Calculated properties

Se2 Te4 Zr3 in P-3m1, trigonal, neutral V_{Se} defect, 36-atom cell
functional: HSE06+D3(BJ)
DOS within ~0.4 eV of EF: 0.195 states/eV per atom

Au4 Ba2 Mg1 Si3 in P-4m2, tetragonal
functional: HSE06
DOS within ~0.4 eV of EF: 0.336 states/eV per atom

Al1 Cu2 Ir1 Sc4 in R-3m, rhombohedral, Ta_{Sc} defect (next to 3 Al, 4 Cu, 1 Ir and 6 Sc), 1 in 16
functional: PBEsol
DOS within ~0.4 eV of EF: 0.615 states/eV per atom

Cu2Sb-type MnAlGe in P4/nmm, tetragonal
functional: r2SCAN+rVV10
DOS within ~0.4 eV of EF: 0.335 states/eV per atom
spin polarization ratio near the Fermi energy: 33.65 %
max. atomic spin moment ms: 2.582 Bohr magnetons
experiment: ordered moment 1.4 μB (powder, for Mn, neutron diffraction)

Ge4 Ir1 Ni1 Zr2 in Pm, monoclinic
functional: PBEsol
DOS within ~0.4 eV of EF: 0.415 states/eV per atom

MoNi5 in F-43m, Nb substituting for Mo, 1 in 4
functional: OFR2
DOS within ~0.4 eV of EF: 0.938 states/eV per atom

Sb1 Sn3 Y2 in I4_1/amd, tetragonal, neutral V_{Sn} defect (12-fold site), 24-atom cell
functional: r²SCAN
DOS within ~0.4 eV of EF: 0.462 states/eV per atom

Hf1 Pt4 Sc1 Si2 in Amm2, orthorhombic, Ge_{Si} defect (next to 3 Hf and 6 Pt), 12.5% Ge
functional: r²SCAN
DOS within ~0.4 eV of EF: 0.305 states/eV per atom

Ga1 La2 N1 Y1 in P4/mmm, tetragonal, neutral V_{Y} defect, 30-atom cell
functional: PBEsol
DOS within ~0.4 eV of EF: 0.578 states/eV per atom

B1 C2 Ca3 La6 Sn3 in C2/m, monoclinic
functional: PBEsol
DOS within ~0.4 eV of EF: 0.472 states/eV per atom
mixing enthalpy with respect to P4/mmm CaLa2CSn and P4/mmm CaLa2BSn: 4.874 meV per atom

Ge2 Mo2 Ru3 Si3 in P2/m, monoclinic
functional: HISS
DOS within ~0.4 eV of EF: 0.449 states/eV per atom

C5 Hf2 Mo1 Zr2 in R3m, rhombohedral
functional: HSE12
DOS within ~0.4 eV of EF: 0.144 states/eV per atom

Fe6 In1 N2 Zn1 in Fm-3m, cubic
functional: AM05
DOS within ~0.4 eV of EF: 1.022 states/eV per atom
spin polarization ratio near the Fermi energy: -20.06 %
max. atomic spin moment ms: 1.570 Bohr magnetons

Ga1 Ni4 Sc1 in F-43m, cubic, Au_{Ni} defect, 1 in 16
functional: OFR2
DOS within ~0.4 eV of EF: 0.774 states/eV per atom

C2 Hf2 N1 Zr1 in P3m1, trigonal, Nb_{Hf} defect (next to 3 C and 3 N), 1 in 8
functional: BEEF-vdW
DOS within ~0.4 eV of EF: 0.215 states/eV per atom

HfCo4Ge6 in I-42m, Sb substituting for Ge (site 1 of 2), 1 in 18
functional: GAM
DOS within ~0.4 eV of EF: 0.550 states/eV per atom